In2Se (indium selenide) in Fmm2, P = 1.5 GPa
functional: TM
remark: doubtful: it relaxed to a cell whose proportions differ from the given one's by over 8%
density of states within about 0.2 eV of the Fermi level: 0.287 states/eV per atom
mean Fermi velocity: 9.627 10⁵ m/s

MnBBiO in Pmc21
functional: DFT (PBEsol)
density: 7.116 g/cm³
mean distance to the nearest neighbour: 1.931 Å
lattice constant a: 3.304 Å
lattice constant b: 9.370 Å
lattice constant c: 4.383 Å
mean distance from the Bi site to its 5 nearest neighbours: 2.659 Å

ZrRhAl5 intermetallic in P4/mmm
functional: PET-OMAD-S (machine-learned potential)
elastic constant C44: 68.92 GPa
Poisson's ratio (Hill average): 0.247
longitudinal speed of sound in a polycrystal: 6.511 km/s
transverse speed of sound in a polycrystal: 3.776 km/s
elastic Debye temperature: 488.6 K

L21 AlCo2Ta
functional: SevenNet-l3i5 (machine-learned potential)
formation energy: -0.50 eV per atom

CdS (cadmium sulfide) in P63mc
functional: DFT (r2SCAN)
calculated band gap: 1.46 eV
experiment: CdS (wurtzite, zincblende): band gap = 2.42 eV (300 K, direct)

GeOTe in P21/m
functional: rev-vdW-DF2
formation energy: -0.64 eV per atom

L12 TiAl3 in Pm-3m, -2% uniaxial strain along [110]
functional: PET-MAD-S 1.6 (machine-learned potential)
lowest optical phonon at the zone centre (negative if imaginary): 274.9 cm⁻¹

C2H6Hg2O6Te2 in C2/c, at 6 GPa
functional: rVV10
hole mass (harmonic mean over directions): 1.050 m_e

Pt2Se5Te3W2 in P3m1
functional: DFT (LDA)
remark: doubtful: it includes the strain energy of another functional's geometry
formation energy: -0.13 eV per atom

LiCa5Ag5Sn intermetallic in Imm2
functional: HISS
calculated band gap: 0.00 eV

InAl2GaP3Sb in Ima2
functional: PET-OMat-S (machine-learned potential)
volume: 24.3 Å³ per atom

As4Te5 in P21/m, P = 1.5 GPa
functional: rev-vdW-DF2
volume: 29.8 Å³ per atom

HgSe2 (mercury selenide) in Fm-3m, constrained to the ZnSe2 lattice
functional: DFT (PBEsol)
density of states within about 0.2 eV of the Fermi level: 0.637 states/eV per atom
mean Fermi velocity: 7.552 10⁵ m/s

Cs2CeCl6 (cesium cerium chloride) in Fm-3m
functional: PBEsol0
volume: 32.6 Å³ per atom
experiment: Cs2CeCl6 (P-3m1): volume = 32.48 Å³/atom (diffraction)

KCuS in Cmcm
functional: DFT (r2SCAN)
density: 3.469 g/cm³
mean distance to the nearest neighbour: 2.623 Å
lattice constant a: 3.961 Å
lattice constant b: 6.860 Å
lattice constant c: 9.493 Å
mean distance from the K site to its 2 nearest neighbours: 3.295 Å

D019 Co3W, under biaxial strain of +1.6% in the (10-10) plane
functional: PBEsol+DMFT
largest lasting moment of a d shell in the paramagnet: 0.235 μB
largest instantaneous moment of a d shell: 1.465 μB
mass enhancement of the quasiparticles: 1.517